Within r²SCAN, the (10-10) face of hexagonal Mg4PBr5 in P-62m, No. 189 (slab thickness = 6.8 Å) is found to have an electron affinity (EA) of 2.83 eV.

Within PBE+D3(BJ), Cl replacing S in trigonal ordered MoS0.5Se1.5 in P3m1, No. 156 (1/4 substitution) is found to have an a-axis length of 3.247 angstrom, a c of 12.56 angstrom, a mean distance between the dopant and its 3 nearest neighbours of 2.507 angstrom and a relative change in mean atomic volume of 0.204 %.

Within MACE-MPA-0 (machine-learned potential), monoclinic Ti2N2O in Cc, No. 9 is found to have a bulk modulus K of 201 GPa.

Within DFT-LDA, a neutral S monovacancy (site 2 of 3) in trigonal ordered MoS1.5Se0.5 in P3m1, No. 156 (vs. pure elements, 24 atoms/cell) (remark: doubtful: it includes the strain energy of another functional's geometry) is found to have a ΔE_f of 3.63 eV.

In replacing Sn (next to 1 S and 5 Se) in a sheet of Sn2PtSSe5 (25% In doping) was studied in GGA-PBE (remark: doubtful), where its E_vac − E_F equals 5.81 eV.

body-centered cubic elemental lithium was studied in r2SCAN+D3(BJ), where its volume per atom equals 20.2 Å^3/atom. Measurements on it find a volume of 21.63 Å³/atom (293 K, diffraction).

Ge replacing Al (site 2 of 4) in trigonal ordered AlTe0.5Se0.25S0.25 in P3m1, No. 156 (1/16 substitution) was studied in PBE+D3(BJ), where its a-axis length equals 3.869 angstrom, its c equals 16.35 angstrom, its mean distance between the dopant and its 4 nearest neighbours equals 2.542 angstrom and its relative change in mean atomic volume equals -0.220 %.

Within MACE-MPA-0 (machine-learned potential), hexagonal Tl3Cl2I in P-6m2, No. 187 is found to have a heat of formation of -0.99 eV per atom.

S replacing N (next to 4 In) in trigonal ordered In0.5Al0.5N in P3m1, No. 156 (25% S doping) was studied in GGA-PBEsol (remark: doubtful), where its net spin magnetic moment per cell equals 0.252 Bohr magnetons and its maximum spin magnetic moment on a single atom equals 0.047 Bohr magnetons.

Within r²SCAN, the (010) face of orthorhombic PtGe2 (platinum digermanide) in Pnnm, No. 58 (slab thickness = 12.4 Å) is found to have an E_vac − E_F of 4.67 eV.

Within PBE0@PBE, fergusonite yttrium orthotantalate in C2/c, No. 15 is found to have a calculated E_g of 6.60 eV. Experimentally, it has an optical gap of 5.0 eV (single crystal, absorption edge from Tauc plots of polarized transmittance).

Within r2SCAN+D3(BJ)-ATM, neutral interstitial Ga in trigonal ordered In0.25Ga0.75Te0.5Se0.5 in P3m1, No. 156 (vs. pure elements, 32 atoms/cell) (remark: doubtful: it includes the strain energy of another functional's geometry) is found to have a ΔE_f of 1.80 eV.

As replacing Ge (next to 4 Si) in trigonal Si3Ge2Sn in P3m1, No. 156 ((0001) biaxial strain ε_∥ = +1% (ordered-cell indexing), 1 of 8 sublattice sites) was studied in DFT-LDA (remark: doubtful), where its net spin magnetic moment per cell equals 0.000 Bohr magnetons and its maximum spin magnetic moment on a single atom equals 0.000 Bohr magnetons.

Within SCAN, a neutral Cu antisite on the Se site in Cu3BiSe2O8Cl francisite (30-atom simulation cell) is found to have a calculated largest energy gap near the Fermi level of 0.280 eV and a calculated occupied-unoccupied gap of 0.000 eV.

Within GGA-PBEsol, Co replacing Fe (4-fold site) in tetragonal Fe3O4 (triiron tetraoxide) in I4_1/amd, No. 141 (1/12 substitution) is found to have a ΔE_sub of 1.06 eV.

Within GGA-PBEsol, a neutral Mg monovacancy in tetragonal KMgScN2 in P-4m2, No. 115 (40-atom simulation cell) is found to have a net spin magnetic moment per cell of 2 Bohr magnetons and a maximum spin magnetic moment on a single atom of 0.203 Bohr magnetons.

InAlAsSb in P3m1 was studied in DFT-LDA, where its a-axis length equals 4.261 angstrom and its c equals 7.084 angstrom.

rhombohedral ordered LiTa0.25Nb0.75O3 in R3, No. 146 was studied in MACE-MPA-0 (machine-learned potential), where its bulk modulus K equals 100 GPa.

Within GGA-PBEsol, a neutral Sn antisite on the Si site in orthorhombic ordered Sn0.5Si0.5O2 in Cmmm, No. 65 (24-atom simulation cell) is found to have a calculated largest energy gap near the Fermi level of 2.322 eV and a calculated occupied-unoccupied gap of 2.322 eV.

S replacing Cl in rhombohedral AgCl (silver monochloride) in R-3m, No. 166 (25% S-doped, under -3% (111) epitaxial strain) was studied in GGA-PBE, where its a-axis length equals 3.845 angstrom, its c equals 9.690 angstrom, its mean distance between the dopant and its 6 nearest neighbours equals 2.745 angstrom and its relative change in mean atomic volume equals -4.488 %.

Within vdW-DF-cx, monoclinic NbWS4 in Cm, No. 8 (remark: doubtful: it includes the strain energy of another functional's geometry) is found to have a heat of formation of -1.20 eV per atom.

A neutral Ti monovacancy in orthorhombic barium metatitanate (30-atom simulation cell) was studied in GGA-PBE, where its net spin magnetic moment per cell equals 4 Bohr magnetons and its maximum spin magnetic moment on a single atom equals 0.399 Bohr magnetons.

Within r2SCAN+D3(BJ), hexagonal ordered GaTe0.5Se0.5 in P6_3mc, No. 186 is found to have an a-axis length of 3.921 angstrom, a c of 32.93 angstrom, a volumetric mass density of 5.241 g/cm³, a mean distance to the closest neighbouring atom of 2.496 angstrom and an average interlayer distance d of 8.232 angstrom.

A two-dimensional structure of WSe2 (tungsten(IV) selenide) was studied in HSEsol, where its calculated E_g equals 2.20 eV.

Within GGA-PBEsol, a neutral Si vacancy in GeSiO4 in P21/c (36-atom cell) is found to have an average outward displacement of the defect's nearest neighbors of 0.111 angstrom and a largest displacement of a host atom of 0.163 angstrom.

Sb replacing Cd in cadmium metagermanate ilmenite in R-3, No. 148 (25% Sb doping) was studied in r²SCAN, where its a-axis length equals 5.071 angstrom, its c equals 16.92 angstrom, its mean distance between the dopant and its 6 nearest neighbours equals 2.745 angstrom and its relative change in mean atomic volume equals 10.00 %.

Within GGA-PBE, Al replacing Zn in tetragonal BeZnSe2 in I-42d, No. 122 (1/8 substitution) is found to have an a-axis length of 5.514 angstrom, a c of 10.73 angstrom, a mean distance between the dopant and its 4 nearest neighbours of 2.510 angstrom and a relative change in mean atomic volume of 0.682 %.

The (100) face of tetragonal barium iron arsenide in I4/mmm, No. 139 (slab thickness = 11.7 Å) was studied in RPBE (remark: doubtful), where its near-Fermi-level density of states (DOS, window half-width ≈ 0.2 eV) equals 1.097 states/eV per atom.

Within r²SCAN, the (11-20) surface of CuPt-ordered In2PAs in R3m (6.3 Å film) is found to have an E_vac − E_VBM of 5.27 eV.

A sheet of WMoTe4 in Pmn21 (1 layer) was studied in GGA-PBE, where its E_vac − E_F equals 4.31 eV.

The (010) face of monoclinic copper germanium sulphide in Cc, No. 9 (slab thickness = 17.0 Å) was studied in B3LYP, where its calculated E_g equals 1.54 eV. In the lab, bulk Cu2GeS3 (Cc) shows a band gap of 1.59 eV (exciton photoluminescence).

The (10-10) surface of NiAs-type MgTe in P63/mmc (7.3 Å film) was studied in GGA-PBE, where its electron affinity (EA) equals 4.10 eV.